Simulation summary

With r2SCAN+U+rVV10, we obtain for cubic perovskite Cl3MnTl a cell volume per atom of 24.8 Å³/atom.
With r2SCAN+rVV10, we obtain for monoclinic Ba2O3Sn (space group P2_1/c) a cell volume per atom of 20.3 Å³/atom.
With r2SCAN+rVV10, we obtain for orthorhombic Ag3Sb3Sc2 (space group Cmcm) a cell volume per atom of 22.3 Å³/atom.
Calculations on orthorhombic Fe2Lu2ScSi3 (space group Cmcm) with DFT (r2SCAN) yield a cell volume per atom of 17.0 Å³/atom.
With r2SCAN+rVV10, we obtain for monoclinic Al2MoSe4 (space group C2/m) a cell volume per atom of 22.5 Å³/atom.
With DFT (r2SCAN), we obtain for tetragonal As3CuMn3Ra2Te (space group P4/nmm) a cell volume per atom of 25.0 Å³/atom.
Calculations on orthorhombic CoFe2NbScSi (space group Cmc2_1) with revTPSS yield a cell volume per atom of 13.1 Å³/atom.
Calculations on trigonal ordered HfNbMn3Ga0.5Al0.5 (space group P3m1) with DFT (r2SCAN) yield a cell volume per atom of 15.5 Å³/atom.
Calculations on tetragonal GeMoO6Ti (space group P-42_1m) with r2SCAN+U yield a cell volume per atom of 10.4 Å³/atom.
Calculations on NaPdZn (space group I4/mmm) with DFT (r2SCAN) yield a cell volume per atom of 19.7 Å³/atom.
With DFT (r2SCAN), we obtain for Sr4CoN3 (space group P-6m2) a cell volume per atom of 24.3 Å³/atom.
With DFT (r2SCAN), we obtain for monoclinic NbO2 (space group P2_1/c) (treated as non-magnetic) a cell volume per atom of 11.7 Å³/atom. In experiments on NbO2 (I41/a), the volume is 11.71 Å³/atom (diffraction).
Calculations on rhombohedral Ge3MoO6 (space group R-3) with r2SCAN+U yield a cell volume per atom of 15.4 Å³/atom.
Calculations on rhombohedral GaN6Nb3 (space group R3) with DFT (r2SCAN) yield a cell volume per atom of 11.4 Å³/atom.
With DFT (r2SCAN), we obtain for monoclinic Mg4PS4Sc (space group Cm) a cell volume per atom of 18.1 Å³/atom.
Calculations on cubic K2PRb (space group Fm-3m) with LAK yield a cell volume per atom of 31.1 Å³/atom.